Crystal, Symmetry, System, expt., Functional, Remark, Result
ReMoO6, P4212, -, -, DFT (PBEsol), doubtful: it includes the strain energy of another functional's geometry, E_form -1.8 eV per atom
Co3NiSi8, C2/m, uniaxially strained by -1.2% along [001], -, DFT (PBEsol), -, density of states within about 0.4 eV of the Fermi energy 0.264 states/eV per atom; strain energy per atom 1.178 meV per atom; tension-positive uniaxial stress -2.591 GPa
AgIn, P-6m2, uniaxially strained by +2% along [11-20], -, MS2, -, density of states within about 0.2 eV of the Fermi energy 0.278 states/eV per atom
GaAl3O6, R3, (0001)-plane biaxial strain: -1.2%, "GaAl3O6 (alloy, R-3c): band gap 7.88 eV (film, XPS energy-loss onset)", HSE06@PBE, -, theoretical direct band gap 6.565 eV
SnBrI, P3m1, same cell size and shape as PbBrI, -, GW (G0W0 from LDA), -, theoretical direct band gap 2.919 eV
SrO2 (strontium peroxide), I4/mmm, -, -, PBEsol+D3(BJ), -, theoretical bandgap 2.8 eV
Ta6NbC7, Immm, "+2% biaxial strain in the (010) plane, other dimensions held", -, DFT (PBEsol), -, density of states within about 0.4 eV of the Fermi energy 0.334 states/eV per atom; strain energy per atom 23.47 meV per atom; avg. in-plane stress (+ = tension) 16.13 GPa
MgZnO2, Cm, +1.5% uniaxial strain along [001], -, DFT (PBE), -, V/N 12 Å³ per atom
PtNiTe2, P-3m1, -, -, PET-OMat-S (machine-learned potential), without LO-TO splitting, top zone-centre optical mode 186 cm⁻¹
PbWO4 (PWO), I4_1/amd, -, -, DFT (PBE), -, single-crystal elastic constant C13 46.14 GPa; single-crystal elastic constant C33 126.0 GPa; single-crystal elastic constant C44 14.92 GPa; ν_H 0.373; longitudinal wave speed c_L in a polycrystal 3.440 km/s; transverse wave speed c_T in a polycrystalline solid 1.549 km/s
Na3Bi2PS6, P-3m1, -, -, SevenNet-l3i5 (machine-learned potential), -, E_form -0.6 eV per atom
Ca5As3H, P6_3/mcm, (0001)-plane biaxial strain: +1%, -, DFT (PBEsol), -, relative change in the (0001) interplanar spacing -0.599 %
alpha-Sr3P2O8, -, "under biaxial strain of +1.6% in the (0001) plane, other dimensions fixed", -, mBJ, -, m_h* (harmonic average over directions) 2.507 m_0
C14 ScRu2, -, (10-10)-plane biaxial strain: +2.25%, -, DFT (PBEsol), -, density of states within about 0.4 eV of the Fermi energy 0.997 states/eV per atom; strain energy per atom 11.08 meV per atom; avg. in-plane stress (+ = tension) 5.171 GPa
FeNiB2, P21/m, +1.5% uniaxial strain along [100], -, DFT (PBEsol), -, V/N 8 Å³ per atom
InGaAl5As7, Cm, -, -, DFT (PBE), -, theoretical direct band gap 1.048 eV
Zr2V3N5, R-3m, -, -, DFT (PBEsol), -, E_form -1.4 eV per atom
Hf3Fe6Sn2C, P-3m1, -, -, SevenNet-l3i5 (machine-learned potential), -, E_form 0.0 eV per atom
TiZrS4, P-3m1, (0001)-plane biaxial strain: -1.2%, -, r²SCAN+D3(BJ), -, relative change in the (0001) interplanar spacing 0.512 %
STiO4, Cmmm, -, -, DFT (PBEsol), -, mass per unit volume 3.966 g/cm3; average nearest-neighbour interatomic distance 1.918 Å; lattice parameter along the a axis 6.367 Å; cell parameter along the b axis 6.459 Å; c lattice constant 2.931 Å; mean distance d_avg of the 6 nearest atoms from the S site 1.920 Å
GeBi2I2, R-3m, (0001)-plane biaxial strain: -1.2%, -, PBE+D3(BJ), doubtful, density of states within about 0.2 eV of the Fermi energy 0.032 states/eV per atom
BaSrO2, R-3m, "under biaxial strain of -3.6% in the (11-20) plane, other dimensions fixed", -, AM05, -, strain energy per atom 32.58 meV per atom; avg. in-plane stress (+ = tension) -8.287 GPa
NiCdO4, Amm2, at 15 gigapascals, -, PBE+D3(BJ), -, volumetric strain -8.737 %
CdAuP3, C2/m, (010)-plane biaxial strain: -2%, -, WC, -, DOS at E_F 0.225 states/eV per atom; strain energy per atom 5.593 meV per atom; avg. in-plane stress (+ = tension) -2.318 GPa
SiGe, P3m1, -, -, GW (G0W0 from PBE), -, theoretical direct band gap 1.473 eV
4H-zinc sulphide, -, -, "volume 19.81 Å³/atom (4-layer polytype, diffraction)", DFT (LDA), -, V/N 19 Å³ per atom
Ba2Sn, Pnma, uniaxially strained by +4.5% along [001], -, hybrid DFT (HSE06), -, theoretical direct band gap 0.396 eV
BiSbAs2O8, Pm, uniaxially strained by +1% along [001], -, rVV10, -, strain energy per atom 0.201 meV per atom; tension-positive uniaxial stress 0.485 GPa
SrPbAsBr, Pmm2, -, -, r²SCAN+rVV10, -, m_h* (harmonic average over directions) 0.849 m_0
Sc4In3N7, R-3m, "R-3m-type order, 14% pairs of dissimilar atoms", -, PET-OMAD-S (machine-learned potential), -, V/N 12 Å³ per atom
SiGe3N4O2, P1, -, -, MACE-MPA-0+D3(BJ) (machine-learned potential), -, minimum optical phonon frequency ω_min at the Γ point (imaginary modes negative) 141.5 cm⁻¹
YInSi2O7, C2, uniaxially strained by -1% along [001], -, HSE06@PBE, -, theoretical direct band gap 5.230 eV